First-principles data

HfOS [P213]; PBEsol; volume per atom: 14.9 Å³/atom
Pb2SnSe2Te [I4mm, #107]; PBEsol; volume per atom: 29.6 Å³/atom
rock-salt LuS [Fm-3m]; SevenNet-l3i5 (machine-learned potential); volume per atom: 19.5 Å³/atom; vs experimental value: volume = 19.21 Å³/atom (diffraction)
K2LiAs [Cmcm, #63]; PET-OMat-S (machine-learned potential); volume per atom: 31.1 Å³/atom
NaLi3C4 [Pmm2, #25]; MACE-MPA-0+D3(BJ) (machine-learned potential); volume per atom: 12.9 Å³/atom
3C-SiC; PW91; volume per atom: 10.5 Å³/atom; vs experimental value: volume = 10.35 Å³/atom (diffraction)
InAlAsSb [R3m, #160]; PBEsol; volume per atom: 28.5 Å³/atom
HgZn3S2Te2 [P1, #1]; PBEsol; volume per atom: 25.0 Å³/atom
half-Heusler HfNiSi; PBEsol; volume per atom: 15.6 Å³/atom
Pb3STe2 [Fmmm, #69]; MACE-MPA-0 (machine-learned potential); volume per atom: 32.8 Å³/atom
TaN [P-62m]; PET-MAD-S 1.6 (machine-learned potential); volume per atom: 11.5 Å³/atom; vs experimental value: volume = 11.34 Å³/atom (diffraction)
cubic Ti2C; PBEsol; volume per atom: 13.0 Å³/atom
famatinite-type Cu3SbSe4; PBE; volume per atom: 23.4 Å³/atom; vs experimental value: volume = 22.59 Å³/atom (diffraction)
SnGe3SSe3 [Pm, #6]; rVV10; volume per atom: 25.2 Å³/atom
GeSi2N4 [P21/m, #11]; PBEsol; volume per atom: 11.1 Å³/atom
PbGeCSi [P3m1]; PET-OMat-S (machine-learned potential); volume per atom: 20.5 Å³/atom
PtNiSi2 [Pmn21]; MACE-MPA-0 (machine-learned potential); volume per atom: 13.8 Å³/atom
MoGeSi [I4mm, #107]; LDA; volume per atom: 13.8 Å³/atom
CdZn3S2Te2 [Cmm2, #35]; Stillinger-Weber (force field); volume per atom: 25.3 Å³/atom
MnVBi2 [P-3m1]; PBE; volume per atom: 23.0 Å³/atom
Hf2ZrSnSi4O16 [P-4m2, #115]; PBEsol; volume per atom: 10.8 Å³/atom
YInGa4Sc2N8 [I-4m2, #119]; PBEsol; volume per atom: 13.3 Å³/atom
ScAlO3 [R3c, #161]; r2SCAN+D3(BJ); volume per atom: 9.7 Å³/atom; vs experimental value: ScAlO3 (Pnma): volume = 9.30 Å³/atom (293 K, diffraction)
Hg4TeSe3 [P-43m, #215]; PBE; volume per atom: 32.2 Å³/atom